Computed values

## c-HfO<sub>2</sub>, at 6 GPa
PBE results
atomic volume: 10.8 Å^3/atom
experiment: HfO2 (Fm-3m) at ambient pressure: volume = 11.15 Å³/atom (diffraction)

## AgBiNb2O7 in I-4m2, at 2.5 GPa
r2SCAN+rVV10 results
atomic volume: 14.1 Å^3/atom

## L12 AgPt<sub>3</sub> in Pm-3m, No. 221, -3% uniaxial strain along [001]
PET-OMat-S (machine-learned potential) results
atomic volume: 15.9 Å^3/atom
experiment: unstrained AgPt3 (Pm-3m): volume = 14.83 Å³/atom (diffraction)

## As3 C1 Mo2 Ru2 in P3m1, No. 156
PBE results
atomic volume: 14.3 Å^3/atom

## Ag2 Sr1 Te4 Zr1 in Cmm2, No. 35
SevenNet-l3i5 (machine-learned potential) results
atomic volume: 33.4 Å^3/atom

## Pb3GeO4 in Cm, at 3 GPa
rev-vdW-DF2 results
atomic volume: 16.7 Å^3/atom

## Co3 Fe1 in C2/m, No. 12
MACE-MPA-0 (machine-learned potential) results
atomic volume: 11.2 Å^3/atom

## Co1 Ru1 Ta2 in P4/mmm, No. 123
optB86b-vdW results
remark: not the ground state
atomic volume: 14.9 Å^3/atom

## epsilon-ZrH<sub>2</sub> in I4/mmm, No. 139
MACE-MPA-0 (machine-learned potential) results
remark: doubtful: it relaxed to a cell whose proportions differ from the given one's by over 8%
atomic volume: 9.3 Å^3/atom
experiment: volume = 9.13 Å³/atom (diffraction)

## Co3Al in P-3m1, -1% uniaxial strain along [11-20]
EAM (force field) results
atomic volume: 11.6 Å^3/atom

## Bi2 Sn1 Zn1 in R3m, No. 160
PET-OMat-S (machine-learned potential) results
atomic volume: 36.2 Å^3/atom

## zinc-blende BP in F-43m, -1.5% uniaxial strain along [111]
PBE+D3(BJ) results
atomic volume: 11.3 Å^3/atom
experiment: unstrained BP (F-43m): volume = 11.77 Å³/atom (diffraction)

## Ge2 La1 Ni2 in I4/mmm, No. 139, +0.5% uniaxial strain along [001]
PBEsol results
atomic volume: 16.9 Å^3/atom

## MnFeCo2Ni4 in Pmm2, -2% uniaxial strain along [100]
PBE results
atomic volume: 11.2 Å^3/atom

## Ni6 Sb1 Te2 in I4mm, No. 107
PET-OMat-S (machine-learned potential) results
atomic volume: 15.4 Å^3/atom

## Al1 Co1 Cu1 in F-43m, No. 216, +1% biaxial strain in the (111) plane
MACE-MPA-0 (machine-learned potential) results
atomic volume: 14.3 Å^3/atom

## Al1 Bi1 In1 P1 in R3m, No. 160
PBEsol results
atomic volume: 28.4 Å^3/atom

## LiAgB2Ge2 in P-3m1
PET-OMat-S (machine-learned potential) results
atomic volume: 14.8 Å^3/atom

## As1 Ga1 In1 N1 in P3m1, No. 156, +1.2% uniaxial strain along [1-100]
PBEsol results
atomic volume: 18.7 Å^3/atom

## ordered GaSe<sub>0.25</sub>S<sub>0.75</sub> in P-6m2, No. 187
PBE+D3(BJ) results
atomic volume: 22.5 Å^3/atom

## Hf1 S1 Se1 in P-3m1, No. 164, +3% biaxial strain in the (0001) plane
PBE+D3(BJ) results
atomic volume: 24.0 Å^3/atom

## Cd1 Cu2 Ge1 Te4 in I-4, No. 82
PBE results
atomic volume: 29.6 Å^3/atom

## Cu1 In1 O2 in P4mm, No. 99, at 4 GPa
PET-OMat-S (machine-learned potential) results
atomic volume: 12.2 Å^3/atom
experiment: Cu1 In1 O2 (R-3m) at ambient pressure: volume = 13.60 Å³/atom (diffraction)

## ordered CdSe<sub>0.5</sub>Te<sub>0.5</sub> in P3m1, No. 156
PBE results
atomic volume: 33.5 Å^3/atom

## Na2LiF3 in P-3m1, -2% biaxial strain in the (0001) plane
PBE results
atomic volume: 11.1 Å^3/atom

## Al1 As3 Ga2 in P3m1, No. 156
PBE results
atomic volume: 23.7 Å^3/atom

## 3R-InSe
PBE+D3(BJ) results
atomic volume: 29.3 Å^3/atom

## S5 Se1 Te2 Zr4 in P3m1, No. 156, at 2 GPa
PBE+D3(BJ) results
remark: doubtful
atomic volume: 22.4 Å^3/atom

## ordered In<sub>0.75</sub>Ga<sub>0.25</sub>Se in P3m1, No. 156, -0.75% uniaxial strain along [1-100]
PBE+D3(BJ) results
atomic volume: 28.1 Å^3/atom

## Cd3 Pb3 S2 Se4 in P4mm, No. 99, -1.6% biaxial strain in the (110) plane
PET-OMat-S (machine-learned potential) results
atomic volume: 25.5 Å^3/atom

## ordered W<sub>0.5</sub>Mo<sub>0.5</sub>O<sub>3</sub> in P4/mmm, No. 123, at 7.5 GPa
PBE results
atomic volume: 13.5 Å^3/atom

## Cd1 S1 Se1 Zn1 in P3m1, No. 156
MACE-MPA-0 (machine-learned potential) results
atomic volume: 24.9 Å^3/atom